Simulation summary

Task: estimate the GGA-PBEsol result for Pb2SnNbO6 in P4/mmm, #123 (at 9 GPa).
Answer: calculated energy band gap 0.00 eV

Task: estimate the GW (G0W0@PBEsol) result for BiScO3 in R3c (-0.5% biaxial strain in the (0001) plane).
Answer: calculated E_g^dir 4.088 eV

Q: What does SevenNet-l3i5 (machine-learned potential) give for Ag3SbO3 in I-43m, #217?
A: The modulus of rigidity (Hill average) is 8.52 GPa, the Young's modulus (Voigt–Reuss–Hill average) is 24.34 GPa, the elastic tensor component C11 is 65.55 GPa, the elastic tensor component C12 is 52.74 GPa, the elastic tensor component C44 is 10.31 GPa and the Hill-averaged Poisson ratio is 0.429.

Q: What does GGA-PBE give for SnGeSb4S8 in P1, #1?
A: The volume is 29.3 Å³ per atom.

Task: estimate the GGA-PBEsol result for Nb2CGa MAX phase.
Answer: volume 14.1 Å³ per atom

Task: estimate the PET-MAD-S 1.6 (machine-learned potential) result for GeSi7 in I-42m, #121 (on the lattice of SnSi7).
Answer: elastic tensor component C44 61.99 GPa, Hill-averaged Poisson ratio 0.191, polycrystalline longitudinal sound velocity 7.243 km/s, shear sound speed (polycrystalline) 4.478 km/s and θ_D from the mean sound velocity 526.8 K

Task: estimate the GGA-PBE result for CuPt-ordered GaAlAs2 (-2.25% uniaxial strain along [0001]) (remark: without LO-TO splitting).
Answer: top zone-centre optical mode 363 cm⁻¹

Task: estimate the LAK result for naquite (FeSi).
Answer: calculated energy band gap 0.57 eV
Experiment gives it a band gap of 0.06 eV (B20 cubic chiral, single crystal, electrical resistivity).

Task: estimate the PET-OMat-S (machine-learned potential) result for Zr2GeSiO8 in I-4 (+3% biaxial strain in the (110) plane).
Answer: strain energy 19.31 meV/atom and average in-plane normal stress (+ tensile, − compressive) 9.404 GPa

Q: What does LDA+U give for a free-standing 2D crystal of VCl3 (remark: not the ground state)?
A: The max. atomic spin moment m_s is 1.913 Bohr magnetons.

Task: estimate the GGA-PBEsol result for La2TiAl3O9 in Cmmm (at 3 GPa).
Answer: net spin moment 0.07 μB per atom

Task: estimate the GGA-PBEsol result for Na2LiAlH6 in Fm-3m (-1% uniaxial strain along [110]) (remark: doubtful).
Answer: average electron effective mass 0.43 m_e

Q: What does SCAN give for Heusler LiAg2In in Fm-3m (+2% uniaxial strain along [111])?
A: The calculated energy band gap is 0.00 eV.

Q: What does rev-vdW-DF2 give for WMo3Te8 in P-6m2 (+1% uniaxial strain along [0001])?
A: The calculated E_g^dir is 0.963 eV.

Q: What does GGA-PBEsol give for Ga4SeS3 in Pm (remark: without LO-TO splitting)?
A: The top zone-centre optical mode is 377 cm⁻¹.

Q: What does rev-vdW-DF2 give for VS2 in P-3m1, #164?
A: The average DOS within approximately ±0.2 eV of the Fermi level is 0.689 states/eV per atom and the average Fermi velocity is 3.389 10⁵ m/s.

Q: What does GGA-PBE give for ferroelectric LiNbO3 (+0.5% uniaxial strain along [1-100]) (remark: doubtful)?
A: The average electron effective mass is 1.14 m_e.

Task: estimate the PET-OMat-S (machine-learned potential) result for Pb5SnS4Se2 in P1, #1.
Answer: E_form -0.53 eV/atom

Q: What does PW91 give for Pt2NiCu9 in P4/mmm, #123?
A: The volume is 12.4 Å³ per atom.

Q: What does GGA-PBEsol give for CdHgTe2 in P3m1, #156?
A: The volume is 34.4 Å³ per atom.

Q: What does MACE-MPA-0 (machine-learned potential) give for AlNbO4 in Pnc2, #30 (-0.75% biaxial strain in the (100) plane)?
A: The lowest optical-branch frequency at the BZ center (negative for an imaginary mode) is 130.9 cm⁻¹.

Q: What does GGA-PBE give for orthorhombic BaI2 in Pnma, #62 (+2.25% uniaxial strain along [100], other dimensions held)?
A: The strain energy is 1.853 meV/atom and the axial stress under uniaxial loading (tensile positive) is 0.586 GPa.

Task: estimate the GFN1-xTB (tight binding) result for a sheet of W2S3Se (+1% biaxial strain in its plane).
Answer: strain energy 2.479 meV/atom and mean normal membrane stress (tension positive) 1.296 N/m

Task: estimate the GGA-PBEsol result for In3P2Sb in C222, #21.
Answer: volume 28.2 Å³ per atom